* zinc-blende ZnO: PBE+D3(BJ) formation energy per atom -1.44 eV/atom; vs measured: ZnO (zincite, P63mc): formation enthalpy -348.28 kJ/mol, or -1.8048 eV/atom (298 K)
* PtSn4 (Ccce, #68), (001)-plane biaxial strain: -1%: MACE-MPA-0 (machine-learned potential) atomic volume 24.2 Å^3/atom; vs measured: unstrained PtSn4 (Ccce): volume 23.39 Å³/atom (diffraction)
* Pb9Si7 (Cm, #8): PET-MAD-S 1.6 (machine-learned potential) formation energy per atom 0.39 eV/atom
* Li8VO6 (R-3, #148), (0001)-plane biaxial strain: +2%: PBE (remark: doubtful) N(E) within ~0.4 eV of EF 0.234 states/eV per atom, spin polarization ratio near the Fermi energy 99.31 %